| Formula | Symmetry | Method | Remark | Result | measured |
|---|---|---|---|---|---|
| YFeO3 | P63/mmc | DFT (r2SCAN) | - | largest atomic moment 3.71 μB; magnetisation 0.00 T; lead of parallel spins over the best other order -222 meV per magnetic atom | YFeO3 (Pnma): saturation magnetisation = 0.0105 T (orthoferrite, weak net moment) |
| Ba4Fe4O11 | Amm2 | DFT (r2SCAN) | - | largest atomic moment 3.76 μB; magnetisation 0.00 T; lead of parallel spins over the best other order -161 meV per magnetic atom | - |
| Rh2Co | Cm, no. 8 | DFT (r2SCAN) | - | largest atomic moment 2.25 μB; magnetisation 0.98 T; size of the spin polarisation at Fermi level 8 %; lead of parallel spins over the best other order 35 meV per magnetic atom | - |
| VMgP4O12 | C2/c, no. 15 | hybrid DFT (HSE06) | the magnetic order is undecided | largest atomic moment 2.26 μB; magnetisation 0.16 T; lead of parallel spins over the best other order 0.0 meV per magnetic atom | - |
| SrLaZnRuO6 | Pc | DFT (r2SCAN) | - | largest atomic moment 1.55 μB; magnetisation 0.00 T; lead of parallel spins over the best other order -17 meV per magnetic atom | - |
| Mn5CuS8 | F-43m, no. 216 | DFT (r2SCAN) | - | largest atomic moment 3.94 μB; magnetisation 0.46 T; size of the spin polarisation at Fermi level 100 %; lead of parallel spins over the best other order -15 meV per magnetic atom | - |
| MnO | I-4m2, no. 119 | r2SCAN+rVV10 | - | largest atomic moment 3.84 μB; magnetisation 0.00 T; lead of parallel spins over the best other order -293 meV per magnetic atom | MnO (Fm-3m): ordered moment = 5 μB (for Mn, neutron diffraction) |
| FeLaSi | P4/nmm, no. 129 | DFT (r2SCAN) | - | largest atomic moment 2.42 μB; magnetisation 0.00 T; size of the spin polarisation at Fermi level 0.00 %; lead of parallel spins over the best other order -166 meV per magnetic atom | - |
| InCo2Y | Pmma, no. 51 | DFT (r2SCAN) | the magnetic order is undecided | largest atomic moment 1.92 μB; magnetisation 0.00 T; size of the spin polarisation at Fermi level 0.00 %; lead of parallel spins over the best other order -2 meV per magnetic atom | - |
| V2RuPt | Cmmm | DFT (r2SCAN) | - | largest atomic moment 0.88 μB; magnetisation 0.00 T; size of the spin polarisation at Fermi level 0.00 % | - |
| IrCo | P-6m2, no. 187 | DFT (r2SCAN) | - | largest atomic moment 2.16 μB; magnetisation 1.17 T; size of the spin polarisation at Fermi level 42.6 %; lead of parallel spins over the best other order 47 meV per magnetic atom | - |
| hexagonal FeGe | P6/mmm, no. 191 | DFT (r2SCAN) | the magnetic order is undecided | largest atomic moment 2.34 μB; magnetisation 0.00 T; size of the spin polarisation at Fermi level 0.00 %; lead of parallel spins over the best other order -1 meV per magnetic atom | ordered moment = 1.7 μB (hexagonal, for Fe, neutron diffraction); FeGe (B20, P213): saturation moment per atom = 0.5 μB (bulk, field-saturated helimagnet) |
| Fe2BaO4 | Cmc21, no. 36 | r2SCAN+U | - | largest atomic moment 3.67 μB; magnetisation 0.00 T; lead of parallel spins over the best other order -313 meV per magnetic atom | ordered moment = 3.74 μB (gamma, stuffed tridymite, orthorhombic Cmc2_1, for Fe, 300 K, neutron powder diffraction) |
| Ca2ZnMn3Sn2O12 | P42/n | r2SCAN+U | - | largest atomic moment 4.09 μB; magnetisation 0.59 T; lead of parallel spins over the best other order 6.5 meV per magnetic atom | - |
| Al3NiZr2 | R-3m, no. 166 | DFT (r2SCAN) | - | largest atomic moment 0.43 μB; magnetisation 0.00 T; size of the spin polarisation at Fermi level 0.00 %; lead of parallel spins over the best other order -10 meV per magnetic atom | - |
| Fe6Ge2B | P-62m | DFT (r2SCAN) | - | largest atomic moment 2.51 μB; magnetisation 1.56 T; size of the spin polarisation at Fermi level 72 %; lead of parallel spins over the best other order 38 meV per magnetic atom | - |
| SnGaMn2 | I4mm, no. 107 | DFT (r2SCAN) | - | largest atomic moment 3.69 μB; magnetisation 0.01 T; size of the spin polarisation at Fermi level 7 %; lead of parallel spins over the best other order -161 meV per magnetic atom | - |
| Ti3Fe7O15 | Cc, no. 9 | r2SCAN+U | - | largest atomic moment 3.93 μB; magnetisation 0.00 T; lead of parallel spins over the best other order -77 meV per magnetic atom | - |
| FeCrTeO6 | Cmmm | DFT (r2SCAN) | - | largest atomic moment 3.90 μB; magnetisation 0.00 T; lead of parallel spins over the best other order -81 meV per magnetic atom | - |
| Ru3CoCa2Ge4 | P-4m2, no. 115 | DFT (r2SCAN) | - | largest atomic moment 0.68 μB; magnetisation 0.00 T; size of the spin polarisation at Fermi level 0.00 %; lead of parallel spins over the best other order -6 meV per magnetic atom | - |
| Co7Fe | Fm-3m, no. 225 | DFT (r2SCAN) | - | largest atomic moment 2.93 μB; magnetisation 2.06 T; size of the spin polarisation at Fermi level 59 %; lead of parallel spins over the best other order 161.4 meV per magnetic atom | - |
| RuMn2Si | F-43m, no. 216 | DFT (r2SCAN) | - | largest atomic moment 3.38 μB; magnetisation 0.00 T; size of the spin polarisation at Fermi level 0.00 %; lead of parallel spins over the best other order -168 meV per magnetic atom | - |
| Zn2CdZr2 | I4/mmm, no. 139 | DFT (r2SCAN) | the magnetic order is undecided | largest atomic moment 0.25 μB; magnetisation 0.00 T; size of the spin polarisation at Fermi level 0.00 %; lead of parallel spins over the best other order -1 meV per magnetic atom | - |
| Gd2MoO6 | C2/c | r2SCAN+U | the magnetic order is undecided | largest atomic moment 6.84 μB; magnetisation 0.00 T; lead of parallel spins over the best other order -2 meV per magnetic atom | - |
| KCr3O8 | C2/m | hybrid DFT (HSE06) | - | largest atomic moment 2.37 μB; magnetisation 0.00 T; lead of parallel spins over the best other order -7 meV per magnetic atom | - |
| Fe2Sr2Si2C | C2/m, no. 12 | DFT (r2SCAN) | - | largest atomic moment 1.26 μB; magnetisation 0.00 T; size of the spin polarisation at Fermi level 0.00 %; lead of parallel spins over the best other order -31 meV per magnetic atom | - |
| V3Te4 | C2/m, no. 12 | DFT (r2SCAN) | the magnetic order is undecided | largest atomic moment 2.31 μB; magnetisation 0.48 T; size of the spin polarisation at Fermi level 98 %; lead of parallel spins over the best other order 1 meV per magnetic atom | - |
| Ni4CoRa2Ge4 | C2/m, no. 12 | DFT (r2SCAN) | the magnetic order is undecided | largest atomic moment 1.70 μB; magnetisation 0.09 T; size of the spin polarisation at Fermi level 7 %; lead of parallel spins over the best other order -3 meV per magnetic atom | - |
| Co2C | Pnnm, no. 58 | DFT (r2SCAN) | - | largest atomic moment 0.69 μB; magnetisation 0.00 T; size of the spin polarisation at Fermi level 0.00 %; lead of parallel spins over the best other order -19 meV per magnetic atom | - |
| Co2P2O7 | P21/c, no. 14 | r2SCAN+U | - | largest atomic moment 2.62 μB; magnetisation 0.00 T; lead of parallel spins over the best other order -3 meV per magnetic atom | - |
| Mn2RhC | P63/mmc | DFT (r2SCAN) | - | largest atomic moment 2.69 μB; magnetisation 0.00 T; size of the spin polarisation at Fermi level 0.00 %; lead of parallel spins over the best other order -48 meV per magnetic atom | - |
| Co13Fe2 | I4/mmm, no. 139 | DFT (r2SCAN) | - | largest atomic moment 3.03 μB; magnetisation 2.15 T; size of the spin polarisation at Fermi level 65 %; lead of parallel spins over the best other order 40 meV per magnetic atom | - |